DFT results

Compound, Symmetry, System, Method, Remark, Result, experiment
monocalcium gallate, "Pna21, No. 33", -, PBE0, -, heat of formation -2.3 eV per atom, -
barium zinc oxysulfide, "Cmcm, No. 63", -, HSE06, -, calculated band-gap energy 3.4 eV, "optical gap 3.9 eV (give or take 0.3, at an unstated temperature, by diffuse-reflectance spectroscopy)"
dipotassium disilicate, "Cc, No. 9", -, B3LYP, it relaxed far from the starting structure, heat of formation -2.7 eV per atom, "formation enthalpy -2508.7 kJ/mol (monoclinic, 298 K)"
In(OH)3, R-3, on the r2SCAN structure, DD-r²SCANH with spin-orbit coupling, -, calculated band-gap energy 6.5 eV, In(OH)3 (Im-3): band gap 5.17 eV
HoN, Fm-3m, -, optB86b-vdW, -, cell volume per atom 14 Å^3/atom, volume 14.47 Å³/atom (diffraction)
L12 FePd3, "Pm-3m, No. 221", -, r²SCAN+D3, -, local spin moment on Fe 3.55 μB; local spin moment on Pd 0.36 μB, "ordered moment 2.73 μB (ordered AuCu3 type, for Fe), ordered moment 0.34 μB (Cu3Au type, for Pd)"
rocksalt titanium(III) nitride, "Fm-3m, No. 225", -, rVV10, -, magnetic moment per atom 0.0 μB per atom, -
chalcopyrite cadmium silicon diphosphide, -, -, r²SCAN+rVV10, -, P-wave velocity 5.96 km s⁻¹; transverse sound velocity vt 3.25 km s⁻¹; Debye temperature 387 K, Debye temperature 282 K (chalcopyrite)